With MACE-MPA-0 (machine-learned potential), we obtain for AgAuBi8 (C222, #21) a V/N of 30.5 Å^3/atom. With PBEsol+DMFT, we obtain for La2Ru2GaSi (P4mm) a largest lasting magnetic moment of any d shell in the paramagnetic regime of 0.060 μB, a largest instantaneous d-shell magnetic moment of 1.464 μB and a quasiparticle mass enhancement 1/Z of 1.043. Calculations on AlB3N4 (Amm2, #38) with GGA-PBEsol (remark: doubtful) yield a reciprocal of the direction-averaged inverse hole effective mass of 1.478 m₀. Calculations on ScYAl2O6 (P-3m1, #164) with HSE yield a theoretical band gap E_g of 5.67 eV. Calculations on Nb4Ru3PtSi8 (I-42m, #121) with PET-OMat-S (machine-learned potential) yield a G_Hill of 95.09 GPa, an aggregate Young's modulus Y (VRH) of 237.5 GPa, a C11 of 320.9 GPa, a C12 of 53.98 GPa, a C13 of 101.7 GPa and a C33 of 262.9 GPa. Calculations on Cd5HgSSe5 (R3, #146) with r²SCAN yield a reciprocal of the direction-averaged inverse hole effective mass of 0.233 m₀. With r²SCAN, we obtain for V10FeCo (I4/mmm, #139) (using the Nb10FeCo cell parameters) (remark: doubtful) an electronic DOS in a window of about ±0.4 eV centered on the Fermi energy of 1.099 states/eV per atom, a spin polarization near the Fermi level of -31.65 % and a highest spin moment of any atom of 2.995 μB. With HLE17, we obtain for BiTlF6 (Fm-3m) (+1.2% uniaxial strain along [001]) (remark: doubtful) a reciprocal of the direction-averaged inverse hole effective mass of 0.925 m₀. With MACE-MPA-0+D3(BJ) (machine-learned potential), we obtain for Zn7S3Se4 (Imm2, #44) (biaxial ε_∥ = -1%, (001) plane) a V/N of 21.2 Å^3/atom. With GGA-PBEsol, we obtain for SnCd3STe3 (P3m1) (+1.6% biaxial strain in the (11-20) plane, other dimensions held) a strain energy E_s of 3.511 meV atom⁻¹ and a half-trace of the in-plane stress tensor (compression negative) of 1.198 GPa. Calculations on ordered AlP0.875As0.125 (Fmm2, #42) with RS-DDH yield a theoretical direct band gap of 2.220 eV. Calculations on La3Pt3Bi4 (I-43d, #220) with r²SCAN yield an electronic DOS in a window of about ±0.4 eV centered on the Fermi energy of 0.774 states/eV per atom. Calculations on Cd3ZnHg2O6 (C2/m, #12) (C2/m-ordered, unlike-pair fraction 33%) with GGA-PBEsol yield a V/N of 14.1 Å^3/atom. With TASK, we obtain for Pb2CdS2Se (Imm2) a reciprocal of the direction-averaged inverse hole effective mass of 0.303 m₀. Calculations on ZrTaV4 (Cm, #8) with GGA-PBEsol yield a mass per unit volume of 8.635 g/cm³, a mean NN distance of 2.627 Å, a unit-cell parameter a of 10.13 Å, a b of 10.10 Å, a c-axis length of 8.725 Å and a lattice angle β of the conventional cell of 124.9 °. Calculations on AlNbO4 (P21212) (+1% biaxial strain in the (100) plane) with GGA-PBEsol yield a V/N of 10.2 Å^3/atom. With GGA-PBEsol, we obtain for H8Zn3P2O12 (P2_1/c, #14) a G_Hill of 35.50 GPa, an aggregate Young's modulus Y (VRH) of 91.59 GPa, a Poisson's ratio ν_H in the Hill approximation of 0.290, a longitudinal sound velocity v_l (polycrystalline) of 5.824 km s⁻¹ and an aggregate shear-wave velocity V_S of 3.166 km s⁻¹. With MACE-MPA-0 (machine-learned potential), we obtain for DyCsSe2 (R-3m, #166) a G_Hill of 21.73 GPa, an aggregate Young's modulus Y (VRH) of 53.79 GPa, a C11 of 65.72 GPa, a C12 of 18.13 GPa, a C13 of 18.54 GPa and a C33 of 65.72 GPa. With PET-OMAD-S (machine-learned potential), we obtain for La3Cd2Sn4 (C2/m, #12) a formation energy of -0.59 eV atom⁻¹. Calculations on La2AgSi (Fm-3m) with optB86b-vdW yield a V/N of 26.0 Å^3/atom. With LDA, we obtain for In2AsSb2P5 (I-4m2, #119) an electronic DOS in a window of about ±0.2 eV centered on the Fermi energy of 0.347 states/eV per atom. When unstrained HfO2 (monoclinic, P21/c) is measured, the smallest direct gap is 5.61 eV (powder, 300 K, diffuse reflectance). With HSE, we obtain for cotunnite HfO2 (Pnma) (-1.5% biaxial strain in the (001) plane) a theoretical direct band gap of 4.886 eV. Calculations on MoN (P6_3/mmc, #194) (under uniaxial strain of +2.4% in the [1-100] direction) with PET-OMat-S (machine-learned potential) yield a strain energy E_s of 8.096 meV atom⁻¹ and a uniaxial stress σ (positive in tension) of 10.59 GPa. With TM, we obtain for TlNiF3 (Pm-3m, #221) (using the TlPdF3 cell parameters) a highest spin moment of any atom of 1.785 μB. Calculations on CoNi2Ag3Al6 (Pm, #6) with GGA-PBEsol yield a formation energy of -0.32 eV atom⁻¹. Calculations on CrGa12 (Im-3) with r²SCAN (remark: doubtful; without LO-TO splitting) yield a highest phonon wavenumber at q = 0 (without LO–TO splitting) of 227 cm⁻¹. Calculations on Pt3AuBi8 (R-3, #148) with r²SCAN yield a mass per unit volume of 12.81 g/cm³, a mean NN distance of 2.799 Å, a unit-cell parameter a of 9.673 Å, a c-axis length of 11.78 Å and a ⟨d_NN⟩ (Bi site, 4-fold coordination) of 2.879 Å. Calculations on ScAu4Sn (F-43m) with r2SCAN-L yield a V/N of 20.4 Å^3/atom. Calculations on MnFeCo3Ni3 (P4mm, #99) (biaxial ε_∥ = +3.6%, (001) plane) with MEAM (force field) yield a strain energy E_s of 20.39 meV atom⁻¹ and a half-trace of the in-plane stress tensor (compression negative) of 7.601 GPa. With HSE, we obtain for KAg2PCl6 (R3, #146) (biaxial ε_∥ = +2%, (0001) plane) a theoretical band gap E_g of 3.92 eV. Calculations on Cs2BiSbO4 (C2) with GW (G0W0 from HSE06) yield a theoretical band gap E_g of 4.12 eV. With rVV10, we obtain for C5H13N3O3 (P-1, #2) (biaxial ε_∥ = -2%, (001) plane) (remark: doubtful) a reciprocal of the direction-averaged inverse hole effective mass of 6.813 m₀.